Simulation summary

ordered In0.5Ga0.5O in P3m1; DFT-PBE; crystal density: 5.086 g/cc; average nearest-neighbour interatomic distance: 1.991 Å; a-axis lattice constant: 3.225 Å; length of lattice vector c: 7.849 Å; mean bond length between the In site and its 4 nearest neighbours: 2.567 Å
IrSi2 in Fm-3m, uniaxial strain ε = +1.2% along [001]; DFT-r2SCAN; crystal density: 9.003 g/cc; average nearest-neighbour interatomic distance: 2.460 Å; minimum distance from Si to its nearest neighbors: 2.460 Å; maximum distance from Si to its first-shell neighbors: 2.460 Å; average Poisson strain: -0.581 %
CsCl-type CsF in Pm-3m; DFT-PBEsol; crystal density: 5.448 g/cc; average nearest-neighbour interatomic distance: 3.110 Å; a-axis lattice constant: 3.591 Å; min. NN distance for Cs: 3.110 Å [observed: CsF (Fm-3m): density 4.64 g/cm³ (single crystal)]
post-perovskite CaRuO3; DFT-PBEsol; crystal density: 5.764 g/cc; average nearest-neighbour interatomic distance: 2.044 Å; a-axis lattice constant: 3.141 Å; lattice parameter b: 9.596 Å; length of lattice vector c: 7.232 Å; mean bond length between the Ru site and its 6 nearest neighbours: 1.987 Å [observed: a = 3.115, b = 9.827, c = 7.296 Å (powder XRD, on the paper's own axes)]